Simulation summary

With r²SCAN, we obtain for AgBC$_4$N$_4$ (space group #215) a calculated E$_g$ of 4.6 eV.
Calculations on ScMoN$_3$ (scandium molybdenum nitride) (space group #63) with TASK yield a calculated E$_g$ of 0.7 eV.
With HSE, we obtain for VTa$_2$ intermetallic (space group #164) (using the VMo$_2$ cell parameters) a calculated E$_g$ of 0.0 eV.
With r²SCAN, we obtain for Mg$_2$CdZnSe$_4$ (magnesium cadmium zinc selenide) (space group #8) a calculated E$_g$ of 2.2 eV.
With M06-SX, we obtain for NaGaI4 (space group I-4) a calculated E$_g$ of 4.3 eV.
With HSE, we obtain for BaCu$_2$As$_2$ (barium copper arsenide) (space group #123) (using the BaPd$_2$As$_2$ cell parameters) a calculated E$_g$ of 0.0 eV.
With HSE, we obtain for NaSrIrH$_6$ (sodium strontium iridium hydride) (space group #216) a calculated E$_g$ of 4.8 eV.
In the lab, MnS2 (Pa-3) shows a band gap of 2.0 eV (approximate value quoted from Zhou et al.). With TM, we obtain for MnS2 (space group R-3m) (remark: doubtful: the gap is so narrow that the bands may be crossed or inverted) a calculated E$_g$ of 0.0 eV.